Simulation summary

Q: What does r²SCAN give for CaBi2Ta2O9 in Cmc21 (remark: signs depend on the cell's orientation)?
A: The Pockels coefficient (r33) is 11.4 pm/V, the Pockels coefficient (r23) is 11.1 pm/V, the Pockels coefficient (r42) is 10.2 pm/V, the Pockels coefficient (r51) is -2.69 pm/V and the Pockels coefficient (r13) is 1.30 pm/V.

Q: What does r2SCAN and r2SCAN+rVV10 give for 3R-molybdenum disulfide?
A: The electronic permittivity is 11.9, the ionic permittivity is 0.09, the refractive index is 3.44, the birefringence is 1.418, the reflectance below the gap is 0.302 and the electronic polarisability is 10.1 Å³ per formula unit.
Experiment gives MoS2 (R3m) a refractive index of 4.12 (3-layer polytype, at 1520 nm, in the basal plane, s-SNOM imaging of waveguide modes). Experiment gives MoS2 (2H, P63/mmc) an electronic permittivity of 6.25 (single crystal, along c, 298 K, infrared reflectance). Experiment gives MoS2 (layered, uniaxial, P63/mmc) a size of the birefringence of 1.34 (at 1550 nm, optically negative, spectroscopic ellipsometry).

Task: estimate the r²SCAN result for the Mo 3d core level of MoW in Fd-3m (reference: molybdenum, in space group 229).
Answer: binding energy from the Fermi level 227.90 eV, binding energy shift 0.00 eV, initial state part of the shift 0.04 eV and screening part of the shift -0.03 eV

Q: What does HSE06 + SOC give for holes in SnInAuSe₃ in Cmcm?
A: The Seebeck coefficient at 300 K (doping 1e+18 per cm³) is 421 μV/K, the Seebeck coefficient at 300 K (doping 1e+19 per cm³) is 228 μV/K, the Seebeck coefficient at 300 K (doping 1e+20 per cm³) is 87 μV/K and the Seebeck coefficient at 300 K (doping 1e+21 per cm³) is 18 μV/K.

Task: estimate the r²SCAN result for schafarzikite-type zinc antimonite.
Answer: static permittivity 11

Q: What does HSE06 + SOC give for holes in Pd₂GeO₆ in C2/m?
A: The Seebeck coefficient at 600 K (doping 1e+18 per cm³) is 797 μV/K, the Seebeck coefficient at 600 K (doping 1e+19 per cm³) is 599 μV/K, the Seebeck coefficient at 600 K (doping 1e+20 per cm³) is 401 μV/K and the Seebeck coefficient at 600 K (doping 1e+21 per cm³) is 210 μV/K.

Q: What does HSE06 + SOC give for holes in Mg2ZnWN4 in I-42m?
A: The highest power factor over relaxation time (300 K) is 28 ×10¹⁰ W/(m K² s), the highest power factor over relaxation time (600 K) is 54 ×10¹⁰ W/(m K² s) and the highest power factor over relaxation time (900 K) is 66 ×10¹⁰ W/(m K² s).

Task: estimate the r²SCAN result for molybdenum sesquisulfide (Mo₂S₃) in P2₁/m.
Answer: energy of formation -0.8 eV per atom
Measurements on it find a formation enthalpy of -407.1 kJ/mol (monoclinic, 298 K).

Task: estimate the r²SCAN result for VPdSrO₅ in P-1 (evaluated at temperature T = 300 K).
Answer: frequency below which heat is carried (50%) 56 cm-1 and frequency below which heat is carried (90%) 209 cm-1

Task: estimate the PBEsol+U result for Ru₂In₂O₇ in Fd-3m (remark: without LO-TO splitting).
Answer: top optical phonon 750 cm⁻¹

Q: What does r²SCAN give for Ag2ZnSnS4 in I-42m?
A: The isochoric specific heat at 298 K is 0.349 J/(g K).

Q: What does r²SCAN give for tetragonal lanthanum oxyfluoride?
A: The mean on site force constant (La) is 212 N/m, the mean on site force constant (O) is 145 N/m and the mean on site force constant (F) is 64 N/m.

Q: What does r2SCAN+U and HSE06 give for SrNiSe₂O₈ in R-3?
A: The electronic permittivity is 3.14, the ionic permittivity is 7.01, the refractive index is 1.77, the birefringence is 0.049, the reflectance below the gap is 0.077 and the electronic polarisability is 15.1 Å³ per formula unit.

Task: estimate the r²SCAN result for double perovskite TaLa₂NaO₆ (evaluated at temperature T = 300 K).
Answer: frequency below which heat is carried in 100 nm grains (50%) 54 cm-1 and frequency below which heat is carried in 100 nm grains (90%) 263 cm-1

Task: estimate the r2SCAN + SOC result for electrons in MgSb₂Se₄ in C2/m (remark: The undoped crystal's own electrons and holes change the coefficient by 10 μV/K or more up to 10¹⁸ per cm³ at 900 K, and the second set's often at heavier doping and lower temperature too. Those values hang on the gap, and on giving electrons and holes the same relaxation time. r2SCAN usually makes a gap too narrow. HSE06 gives these bands a gap of 1.21 eV).
Answer: Seebeck coefficient at 300 K (doping 1e+18 per cm³) -351 μV/K, Seebeck coefficient at 300 K (doping 1e+19 per cm³) -168 μV/K and Seebeck coefficient at 300 K (doping 1e+20 per cm³) -56 μV/K

Task: estimate the HSE06 + SOC result for AlCo₂Ta₂Sb in I-42d.
Answer: undoped Seebeck coefficient with scattering by density of states (900 K) -214 μV/K